DFT results

With DFT (LDA), we obtain for NbMoCr₂Al₂C₂ in P3m1 ((2,2) superlattice) a volume per atom of 12.1 A^3/atom.

Calculations on MoGeSi in I4mm with PET-OMAD-S (machine-learned potential) yield a volume per atom of 14.0 A^3/atom.

In experiments on MoO3 (Pnma), the volume is 12.69 Å³/atom (diffraction). With DFT-r2SCAN, we obtain for MoO₃ (molybdenum oxide) in P4/nmm a volume per atom of 14.2 A^3/atom.

With DFT-PBEsol, we obtain for TiVCrN₃ (titanium vanadium chromium nitride) in P3̄m1 a volume per atom of 8.8 A^3/atom.

With DFT-PBEsol, we obtain for HgAlGaS4 in P2 (2 + 2 superlattice) a volume per atom of 22.2 A^3/atom.

Calculations on Cd₃HgSeSTe₂ in P3m1 ((1,1) superlattice) with PET-MAD-S 1.6 (machine-learned potential) yield a volume per atom of 31.1 A^3/atom.

Calculations on Sn₂GeSiO₈ in Pm with DFT-PBEsol yield a volume per atom of 10.4 A^3/atom.

Experimentally, AgCl (Fm-3m) has a volume of 21.33 Å³/atom (diffraction). With DFT-PBE, we obtain for rock-salt AgCl in Fm-3m a volume per atom of 22.4 A^3/atom.

Calculations on PtPdTe2Se2 in P2/m (1 + 1 superlattice) with DFT-PBEsol yield a volume per atom of 22.0 A^3/atom.

Measurements on CsPbBr3 (Pm-3m) find a volume of 40.45 Å³/atom (diffraction). With DFT-r2SCAN, we obtain for cubic CsPbBr₃ a volume per atom of 42.0 A^3/atom.

Calculations on BaCaZrNbO₆ in Amm2 ((2,2) superlattice) with MACE-MPA-0 (machine-learned potential) yield a volume per atom of 14.4 A^3/atom.

Measurements on LiBr (Fm-3m) find a volume of 20.81 Å³/atom (diffraction). Calculations on B1 LiBr with revPBE+D3(BJ) yield a volume per atom of 19.2 A^3/atom.